Task: estimate the HSE06, on the structure from r²SCAN+U, of the electrons alone, at long wavelengths result for tetragonal PbVO3 (P4mm).
Answer: birefringence 0.028 and refractive index 2.270

Q: What does r²SCAN, of the electrons alone, at long wavelengths give for monoclinic SrZnB2O5 (C2)?
A: The birefringence is 0.115 and the refractive index is 1.697.

Task: estimate the r²SCAN, of the electrons alone, at long wavelengths result for triclinic Ba3Al3N5 (P-1).
Answer: birefringence 0.179 and refractive index 2.383

Experiment gives AgGaTe2 (I-42d) a size of the birefringence of 0.017 (at 15000 nm) and a refractive index of 3.3 (chalcopyrite).
Task: estimate the r²SCANh, of the electrons alone, at long wavelengths result for chalcopyrite silver gallium telluride.
Answer: birefringence 0.012 and refractive index 2.975

Q: What does r²SCAN, of the electrons alone, at long wavelengths give for orthorhombic NaErTi2O6 (Pmn2_1)?
A: The birefringence is 0.101 and the refractive index is 2.350.

When Pb2SnO4 (P42/mbc) is measured, the refractive index is 2.29 (lead-tin yellow type I, at 589 nm).
Q: What does r²SCAN, of the electrons alone, at long wavelengths give for lead-tin yellow type I (Pb2SnO4) (P4_2/mbc)?
A: The birefringence is 0.017 and the refractive index is 2.200.

Task: estimate the HSE06, on the structure from r²SCAN+U, of the electrons alone, at long wavelengths result for hexagonal KGe2V3O9 (P6_3/mmc).
Answer: birefringence 0.236 and refractive index 1.838

Q: What does r²SCANh, of the electrons alone, at long wavelengths give for tetragonal MgZnSi2P4 (I-4)?
A: The birefringence is 0.014 and the refractive index is 2.858.

As measured, CaSiO3 (wollastonite, P-1) has a size of the birefringence of 0.014 (at 589 nm, gamma minus alpha) and a refractive index of 1.61 (average index).
Q: What does r²SCAN, of the electrons alone, at long wavelengths give for pseudowollastonite (calcium metasilicate) (C2/c)?
A: The birefringence is 0.041 and the refractive index is 1.652.

Task: estimate the HSE06, on the structure from r²SCAN, of the electrons alone, at long wavelengths result for NiMnO2(OH) (Cmc21).
Answer: birefringence 0.259 and refractive index 2.094

When Sc2Ge2O7 (C2/m) is measured, the refractive index is 1.847.
Q: What does r²SCAN, of the electrons alone, at long wavelengths give for monoclinic scandium pyrogermanate (Sc2Ge2O7) (P2_1/c)?
A: The birefringence is 0.031 and the refractive index is 1.904.

Q: What does r²SCAN, of the electrons alone, at long wavelengths give for orthorhombic YSbSe3 (Pnma)?
A: The birefringence is 0.436 and the refractive index is 3.296.

Task: estimate the r²SCANh, of the electrons alone, at long wavelengths result for rhombohedral dysprosium oxyfluoride (DyOF) (R-3m).
Answer: birefringence 0.057 and refractive index 1.774

Task: estimate the PBE0, of the electrons alone, at long wavelengths result for Na2CaP4O12 (P4/nbm).
Answer: birefringence 0.041 and refractive index 1.555

Task: estimate the r²SCANh, of the electrons alone, at long wavelengths result for GaTiTaO6 (P42nm).
Answer: birefringence 0.134 and refractive index 2.255

Q: What does r²SCAN, of the electrons alone, at long wavelengths give for orthorhombic CaRh2O4 (Pnma)?
A: The birefringence is 0.180 and the refractive index is 2.804.